{"formula": "CaAs2O6", "sg": "P-31m", "xc": "HSE06@PBE", "theoretical smallest direct gap [eV]": 5.321}
{"formula": "Cs2MoNaF6", "sg": "Fm-3m", "case": "+2.4% (111) biaxial strain", "xc": "PET-OMat-S (machine-learned potential)", "energy relative to the unstrained cell [meV/atom]": 4.163, "mean in-plane stress, positive in tension [GPa]": 1.461}
{"formula": "rock-salt mercury sulfide", "measured": "HgS (F-43m): volume = 25.05 Å³/atom (diffraction)", "xc": "r2SCAN+D3(BJ)", "volume [Å³/atom]": 20.7}
{"formula": "InGaN2", "sg": "P3m1", "case": "+0.5% biaxial strain in the (10-10) plane", "xc": "PET-MAD-S 1.6 (machine-learned potential)", "remark": "without LO-TO splitting", "highest zone-center phonon [cm-1]": 653}
{"formula": "Cd2Ge2N3Br3", "sg": "R3", "case": "lattice parameters set to Cd2Ge2N3Cl3 values", "xc": "PBEsol", "remark": "doubtful: the gap is so narrow that the bands may be crossed or inverted", "theoretical smallest direct gap [eV]": 0.137}
{"formula": "CaIrO3", "sg": "Cmcm", "case": "+1% biaxial strain in the (001) plane, other dimensions held", "measured": "unstrained CaIrO3 (Cmcm): saturation moment per atom = 0.008 μB (polycrystal, 5 K, SQUID magnetometry)", "xc": "RPBE", "magnetic moment [μB/atom]": 0.11}
{"formula": "TiW", "sg": "Pm-3m", "case": "-1% biaxial strain in the (001) plane", "xc": "PBEsol", "density of states within about 0.2 eV of the Fermi level [states/eV per atom]": 1.603, "mean Fermi velocity [10⁵ m/s]": 4.588, "energy relative to the unstrained cell [meV/atom]": 2.135, "mean in-plane stress, positive in tension [GPa]": -1.707}
{"formula": "WReS4", "case": "2D sheet", "xc": "PBEsol", "density of states within about 0.2 eV of the Fermi level [states/eV per atom]": 0.491}
{"formula": "rubidium tetrafluoroferrate(III)", "sg": "P4/mmm", "case": "+3% (001) biaxial strain", "xc": "r2SCAN", "strain normal to the (001) plane [%]": -1.418}
{"formula": "4H-germanium carbide", "sg": "P6_3mc", "case": "relaxed from P63mc polymorph 2", "xc": "r2SCAN+SOC", "volume [Å³/atom]": 11.9}
{"formula": "Sn2AsBr", "sg": "Amm2", "case": "pressure: 1.5 GPa", "xc": "LDA", "remark": "doubtful", "density of states within about 0.2 eV of the Fermi level [states/eV per atom]": 0.206}
{"formula": "Sc2AlN3", "sg": "I4/mmm", "case": "uniaxial strain ∥ [110]: +2%", "xc": "PBE", "volume [Å³/atom]": 10.8}
{"formula": "NbVW2", "sg": "P2/m", "xc": "SevenNet-l3i5 (machine-learned potential)", "shear modulus (Hill average) [GPa]": 49.44, "Young's modulus (Hill average) [GPa]": 139.1, "Poisson's ratio (Hill average)": 0.407, "longitudinal speed of sound in a polycrystal [km/s]": 4.857, "transverse speed of sound in a polycrystal [km/s]": 1.926, "elastic Debye temperature [K]": 258.2}
{"formula": "B2 cobalt aluminide", "xc": "revPBE", "magnetic moment [μB/atom]": 0.00}
{"formula": "InGa4AlAs6", "sg": "P3m1", "case": "uniaxial strain ∥ [0001]: -1.5%", "xc": "PBEsol", "mean transverse strain [%]": 0.290}
{"formula": "orthorhombic indium vanadate", "measured": "volume = 13.53 Å³/atom (diffraction)", "xc": "PBE+U", "volume [Å³/atom]": 14.3}